When tetragonal NiRu (P4/mmm) (+3% shear, axes [001] and [100]) is calculated with DFT (LDA) (remark: without LO-TO splitting), the maximum zone-center phonon frequency (no LO-TO splitting) is 257 1/cm. When NiAs-type AlP (P63/mmc) (+1% biaxial strain in the (0001) plane, other dimensions held) is calculated with DFT (r2SCAN) (remark: without LO-TO splitting), the maximum zone-center phonon frequency (no LO-TO splitting) is 452 1/cm. When tetragonal Al5NiCo4 (P4/m) is calculated with MEAM (force field) (remark: without LO-TO splitting), the maximum zone-center phonon frequency (no LO-TO splitting) is 413 1/cm. When cubic ZnZr (Pm-3m) is calculated with optB86b-vdW (remark: without LO-TO splitting), the maximum zone-center phonon frequency (no LO-TO splitting) is 177 1/cm. When cubic ZrLu3S4 (Pm-3m) is calculated with SevenNet-0 (machine-learned potential) (remark: without LO-TO splitting), the maximum zone-center phonon frequency (no LO-TO splitting) is 282 1/cm. We ran MACE-MPA-0 (machine-learned potential) on orthorhombic In3PAs2 (Pmm2) (-1% (001) biaxial strain) (remark: without LO-TO splitting) and found that its maximum zone-center phonon frequency (no LO-TO splitting) is 313 1/cm. We ran GFN1-xTB (tight binding) on In2PAs (P-4m2) (remark: without LO-TO splitting) and found that its maximum zone-center phonon frequency (no LO-TO splitting) is 327 1/cm. We ran MACE-MPA-0 (machine-learned potential) on SrPbSn2O6 (Amm2) (remark: without LO-TO splitting) and found that its maximum zone-center phonon frequency (no LO-TO splitting) is 682 1/cm. When cubic K3Bi (Fm-3m) (+2% uniaxial strain along [110]) is calculated with rev-vdW-DF2 (remark: without LO-TO splitting), the maximum zone-center phonon frequency (no LO-TO splitting) is 113 1/cm. We ran SevenNet-0 (machine-learned potential) on orthorhombic Pb2AsNbO6 (Pmm2) (remark: doubtful: it relaxed to a cell whose proportions differ from the given one's by over 8%; without LO-TO splitting) and found that its maximum zone-center phonon frequency (no LO-TO splitting) is 788 1/cm. We ran PET-OMAD-S (machine-learned potential) on trigonal Sn3Ge3Si2 (P3m1) (remark: without LO-TO splitting) and found that its maximum zone-center phonon frequency (no LO-TO splitting) is 364 1/cm. We ran DFT-PBEsol on CsCl-type ScMg (uniaxial [110] strain of -2%) (remark: without LO-TO splitting) and found that its maximum zone-center phonon frequency (no LO-TO splitting) is 270 1/cm. We ran DFT-PBE on a two-dimensional crystal of BiSbI6 (remark: without LO-TO splitting) and found that its maximum zone-center phonon frequency (no LO-TO splitting) is 158 1/cm. We ran DFT (r2SCAN) on rock-salt tantalum carbide (remark: without LO-TO splitting) and found that its maximum zone-center phonon frequency (no LO-TO splitting) is 523 1/cm. When hexagonal MoZrN2 (P-6m2) is calculated with PET-OMAD-S (machine-learned potential) (remark: without LO-TO splitting), the maximum zone-center phonon frequency (no LO-TO splitting) is 592 1/cm. When willemite-II silicon nitride is calculated with SevenNet-0+D3(BJ) (machine-learned potential) (remark: without LO-TO splitting), the maximum zone-center phonon frequency (no LO-TO splitting) is 939 1/cm. Experiment gives Si3N4 (beta, P63/m) a highest zone-centre phonon of 1045 cm⁻¹ (ceramic, 300 K, micro-Raman). When a two-dimensional crystal of tantalum disulfide (+1.6% in-plane biaxial strain) is calculated with DFT-PBEsol (remark: without LO-TO splitting), the maximum zone-center phonon frequency (no LO-TO splitting) is 388 1/cm. When trigonal ScInN2 (P3m1) is calculated with PET-OMat-S (machine-learned potential) (remark: without LO-TO splitting), the maximum zone-center phonon frequency (no LO-TO splitting) is 557 1/cm. When tetragonal IrScSi3 (I4mm) is calculated with DFT-PBE (remark: without LO-TO splitting), the maximum zone-center phonon frequency (no LO-TO splitting) is 447 1/cm. When V2CN (P4/mmm) (-1.6% biaxial strain in the (110) plane) is calculated with PET-OMat-S (machine-learned potential) (remark: without LO-TO splitting), the maximum zone-center phonon frequency (no LO-TO splitting) is 664 1/cm. We ran PET-MAD-S 1.6 (machine-learned potential) on orthorhombic TiZr2HfN4 (Pmm2) (remark: without LO-TO splitting) and found that its maximum zone-center phonon frequency (no LO-TO splitting) is 663 1/cm. We ran PBE+D3(BJ) on monoclinic MoWS2Se2 (Pm) (uniaxial [100] strain of +4.5%) (remark: without LO-TO splitting) and found that its maximum zone-center phonon frequency (no LO-TO splitting) is 419 1/cm. We ran DFT-PBE on Sc3InN4 (Pm-3m) (remark: without LO-TO splitting) and found that its maximum zone-center phonon frequency (no LO-TO splitting) is 518 1/cm. When hexagonal tungsten mononitride (P6_3mc) (-1.2% (0001) biaxial strain) is calculated with DFT-PBE (remark: without LO-TO splitting), the maximum zone-center phonon frequency (no LO-TO splitting) is 719 1/cm.